Li4CuCl5 [#12] | r2SCAN meta-GGA | ΔE_f: -1.75 eV atom⁻¹
orthorhombic NaTaO3 [Pnma] | r2SCAN meta-GGA | volume per atom: 11.7 Å³ per atom; vs expt.: volume = 12.54 Å³/atom (diffraction)
HfVCN [#129] | r2SCAN meta-GGA | total magnetic moment per atom: 0.00 μ_B/atom
Cs2AgTaSe4 [#5] | r2SCAN meta-GGA | total magnetic moment per atom: 0.00 μ_B/atom
BeGa2S4 [#82] | r2SCAN meta-GGA | ΔE_f: -0.94 eV atom⁻¹
Na4Co5S10 [#12] | r2SCAN meta-GGA | ΔE_f: -0.76 eV atom⁻¹
LiSbO2 [#14] | DFT (PBE) | total magnetic moment per atom: 0.00 μ_B/atom
KFePtF6 [#216] | r²SCAN+U | total magnetic moment per atom: 0.33 μ_B/atom
VMnB2 [#38] | r2SCAN meta-GGA | volume per atom: 8.8 Å³ per atom
BiTaO3S [#63] | HSE06 hybrid DFT | computed minimum direct band gap: 1.33 eV
BaRuRhSb2 [#129] | r2SCAN meta-GGA | total magnetic moment per atom: 0.07 μ_B/atom
CdVAsO6 [Cm] | r²SCAN+rVV10 | bulk modulus B: 77 GPa
TlTeOF5 [#8] | r²SCAN+rVV10 | ΔE_f: -1.98 eV atom⁻¹
Sr3Zn2Al2 [#71] | r2SCAN meta-GGA | ΔE_f: -0.20 eV atom⁻¹
GeSiH2Cl6 [Pmc21] | r²SCAN+rVV10 | D_calc: 2.20 g cm⁻³ | formation energy ΔE_cp relative to the most competing phases: 35 meV per atom | cohesive energy: 3.15 eV atom⁻¹
Gd2Pd4PtHg [#47] | r2SCAN meta-GGA | volume per atom: 18.2 Å³ per atom
Cs2CuInBr6 [Fm-3m] | HSE06 hybrid DFT | computed bandgap energy: 0.46 eV
Cs2Zn3Nb2S9 [#1] | evGW0 from r²SCAN | smallest direct gap from eigenvalue self-consistent GW0: 3.77 eV
LiCaC2N [C2/m], no spin | r2SCAN meta-GGA | D_calc: 2.25 g cm⁻³ | cohesive energy: 5.29 eV atom⁻¹
LaMgCuAg [#216] | r2SCAN meta-GGA | ΔE_f: -0.16 eV atom⁻¹
Cu2Ni(CN)3 [#36] | r2SCAN meta-GGA | total magnetic moment per atom: 0.00 μ_B/atom
LaTaON2 [#24] | HSE06 hybrid DFT | computed bandgap energy: 1.85 eV; vs expt.: LaTaON2 (perovskite): optical gap = 2.0 eV (powder, 298 K, diffuse reflectance onset)
K4CaAs2 [#115] | r2SCAN meta-GGA | total magnetic moment per atom: 0.00 μ_B/atom
scheelite-type LiHoF4 | HSE06 hybrid DFT (remark: 4f moments left out) | total magnetic moment per atom: 0.00 μ_B/atom; vs expt.: saturation moment per atom = 1.16 μB (scheelite, 4.2 K)
CaEuNH [#166] | BEEF-vdW (remark: the magnetic order is undecided) | total magnetic moment per atom: 1.75 μ_B/atom
EuLuN2 [#129] | r2SCAN meta-GGA | computed bandgap energy: 0.00 eV
InBr [#225] | DFT (PBE) | volume per atom: 37.6 Å³ per atom; vs expt.: InBr (Cmcm): volume = 32.67 Å³/atom (diffraction)
BaCa6 [I4/mmm] | r2SCAN meta-GGA | D_calc: 1.93 g cm⁻³ | formation energy ΔE_cp relative to the most competing phases: 29 meV per atom | cohesive energy: 2.05 eV atom⁻¹ | N(E_F): 1.43 per eV per atom
Ba2SiO4 [#36] | DFT (PBE) | total magnetic moment per atom: 0.00 μ_B/atom
Mn2ScSbO6 [R3] | r2SCAN meta-GGA | computed bandgap energy: 1.95 eV
CdFeF6 [#163] | r²SCAN+U | volume per atom: 13.4 Å³ per atom
double perovskite Ca3OsO6 | r2SCAN meta-GGA | computed minimum direct band gap: 0.30 eV